DFT results

crystal; space group; system; functional; remark; result; experiment
rhombohedral ordered LiTa0.5Nb0.5O3; R3; Mo atom occupying a Ta lattice site, substitution level 1/4; PBE; -; "calculated largest Eg near the Fermi energy 2.528 eV; calculated occupied-unoccupied gap 0.000 eV"; -
rhombohedral PbSi5N8; R-3m; C atom occupying a N lattice site (next to 1 Pb and 3 Si), substitution level 1/16; r2SCAN; -; "calculated largest Eg near the Fermi energy 0.924 eV; calculated occupied-unoccupied gap 0.000 eV"; -
InGaAl2O6; Cm; Cl substituting for O (next to 2 Al, 1 Ga and 1 In), 1 in 18; PBE+D3; -; "calculated largest Eg near the Fermi energy 2.368 eV; calculated occupied-unoccupied gap 0.000 eV"; -
tetragonal HfO2; -; Sc atom occupying a Hf lattice site, doped with 25% scandium; PBEsol; -; "calculated largest Eg near the Fermi energy 3.668 eV; calculated occupied-unoccupied gap 0.000 eV"; undoped HfO2 (phase not stated): band gap = 5.8 eV
Ge6S3Se2Te; P3m1; -; HSE06; -; "calculated largest Eg near the Fermi energy 0.399 eV; calculated occupied-unoccupied gap 0.399 eV"; -
macedonite (PbTiO3); -; -; PBE; -; "calculated largest Eg near the Fermi energy 1.602 eV; calculated occupied-unoccupied gap 1.602 eV"; -
rhombohedral ordered In0.4Ga0.2Al0.4P; R3m; -; HSE06+D4; -; "calculated largest Eg near the Fermi energy 1.945 eV; calculated occupied-unoccupied gap 1.945 eV"; -
orthorhombic ordered Sn0.25Ge0.25Si0.5O2; Immm; Ga atom occupying a Sn lattice site, substitution level 1/4; LDA; -; "calculated largest Eg near the Fermi energy 2.423 eV; calculated occupied-unoccupied gap 0.000 eV"; -
trigonal ZrPtS4; P3m1; -; r²SCANh; -; "calculated largest Eg near the Fermi energy 1.106 eV; calculated occupied-unoccupied gap 1.106 eV"; -
tetragonal ordered In0.5Al0.5P; P-4m2; neutral P on the Al site, cell size N_atoms = 32; PBEsol; -; "calculated largest Eg near the Fermi energy 0.557 eV; calculated occupied-unoccupied gap 0.393 eV"; In0.5Al0.5P (alloy, F-43m): smallest direct gap = 2.69 eV (film, 5 K)
ordered Al0.625Ga0.375Te0.5Se0.5; -; neutral Se vacancy (site 2 of 3) in a sheet, cell size N_atoms = 32; PBEsol; -; "calculated largest Eg near the Fermi energy 0.835 eV; calculated occupied-unoccupied gap 0.835 eV"; -
Al4Sb3As; P-43m; neutral As-on-Sb antisite, 32-atom cell; PBE; -; "calculated largest Eg near the Fermi energy 0.756 eV; calculated occupied-unoccupied gap 0.756 eV"; -
orthorhombic LaAlO3; Imma; -; PBE; -; "calculated largest Eg near the Fermi energy 3.720 eV; calculated occupied-unoccupied gap 3.720 eV"; LaAlO3 (R-3c): band gap = 5.6 eV (single crystal, optical measurement)
chalcopyrite AgGaSe2; -; -; HSE06@PBE; -; "calculated largest Eg near the Fermi energy 1.087 eV; calculated occupied-unoccupied gap 1.087 eV"; band gap = 1.83 eV
monoclinic Si2CO6; C2; neutral Si on the C site, cell size N_atoms = 36; LDA; -; "calculated largest Eg near the Fermi energy 6.266 eV; calculated occupied-unoccupied gap 6.266 eV"; -
monoclinic ordered AlAs0.875Sb0.125; C2; Sn atom occupying an Al lattice site (site 2 of 4), substitution level 1/16; r2SCAN; -; "calculated largest Eg near the Fermi energy 1.495 eV; calculated occupied-unoccupied gap 0.000 eV"; -
rhombohedral YAlO3; R3; neutral Al on the Y site (site 1 of 2), cell size N_atoms = 40; HSE06@PBE; -; "calculated largest Eg near the Fermi energy 5.584 eV; calculated occupied-unoccupied gap 5.584 eV"; -
GeSi3O8; Cmmm; neutral O vacancy (site 2 of 3), 24-atom cell; HSE06@PBE; -; "calculated largest Eg near the Fermi energy 4.314 eV; calculated occupied-unoccupied gap 4.314 eV"; -
BiInSe3; -; 2D sheet; PBE+D3(BJ); -; "calculated largest Eg near the Fermi energy 0.705 eV; calculated occupied-unoccupied gap 0.705 eV"; -
AgCu3O2; R-3m; neutral Ag-on-Cu antisite, 24-atom cell; HSE06; -; "calculated largest Eg near the Fermi energy 1.864 eV; calculated occupied-unoccupied gap 1.864 eV"; -
rhombohedral ordered Rb0.5K0.5Pt2Se3; R3m; Ir atom occupying a Pt lattice site (6-fold site), substitution level 1/8; PBE; doubtful: the moment doesn't fit the electron count, so bands are partly filled on this k-mesh; "calculated largest Eg near the Fermi energy 0.884 eV; calculated occupied-unoccupied gap 0.000 eV"; -
trigonal Al3PAs2; P3m1; neutral O at an interstitial site, cell size N_atoms = 36; HSE06@PBE; -; "calculated largest Eg near the Fermi energy 2.023 eV; calculated occupied-unoccupied gap 2.023 eV"; -
SnSiGeO6; P1; neutral O vacancy (site 1 of 6), 27-atom cell; HSE06; -; "calculated largest Eg near the Fermi energy 4.488 eV; calculated occupied-unoccupied gap 4.488 eV"; -
tetragonal GeO2; P4_32_12; neutral O vacancy, cell size N_atoms = 24; HSE06@PBE; -; "calculated largest Eg near the Fermi energy 4.773 eV; calculated occupied-unoccupied gap 4.773 eV"; undoped GeO2 (rutile, P42/mnm): band gap = 4.68 eV (10 K, optical absorption)
orthorhombic perovskite BaTiO3; -; +2.4% biaxial strain in the (001) plane; HSE06; -; "calculated largest Eg near the Fermi energy 3.557 eV; calculated occupied-unoccupied gap 3.557 eV"; unstrained BaTiO3 (tetragonal, P4mm): band gap = 3.26 eV (298 K)
rhombohedral Li5NCl2; R-3m; -; PBEsol; -; "calculated largest Eg near the Fermi energy 1.978 eV; calculated occupied-unoccupied gap 1.978 eV"; -
monoclinic ordered Ge0.5Si0.5O2; Cc; Al atom occupying a Si lattice site, doped with 25% aluminum; HSE03; -; "calculated largest Eg near the Fermi energy 4.827 eV; calculated occupied-unoccupied gap 0.277 eV; total spin moment per cell 1 μ_B; maximum local spin moment 0.294 μ_B"; -
triclinic ordered Si0.5Ge0.5; P1; -; r2SCAN; -; "calculated largest Eg near the Fermi energy 0.771 eV; calculated occupied-unoccupied gap 0.771 eV"; Si0.5Ge0.5 (alloy, amorphous): optical gap = 1.43 eV (film, hydrogenated a-Si,Ge:H, about 50 at.% Ge, magnetron sputtered, Tauc plot)
Zn2SiO4; I-42d; -; PW91; -; "calculated largest Eg near the Fermi energy 2.838 eV; calculated occupied-unoccupied gap 2.838 eV"; Zn2SiO4 (willemite, R-3): band gap = 5.4 eV
monoclinic ordered Ga0.25Al0.75N; Pm; neutral N self-interstitial, cell size N_atoms = 32; LDA; -; "calculated largest Eg near the Fermi energy 1.918 eV; calculated occupied-unoccupied gap 0.233 eV"; Ga0.25Al0.75N (alloy, wurtzite, P63mc): band gap = 5.25 eV (film, 300 K, deep-UV photoluminescence)
GeSi11; P3m1; neutral H interstitial, 48-atom cell; HSE06; doubtful: a missing or small moment may come from starting with too little spin, or none; "calculated largest Eg near the Fermi energy 0.521 eV; calculated occupied-unoccupied gap 0.000 eV; total spin moment per cell 0.000 μ_B; maximum local spin moment 0.000 μ_B"; -
orthorhombic CdZnSiO4; I2_12_12_1; -; TPSS; -; "calculated largest Eg near the Fermi energy 2.416 eV; calculated occupied-unoccupied gap 2.416 eV"; -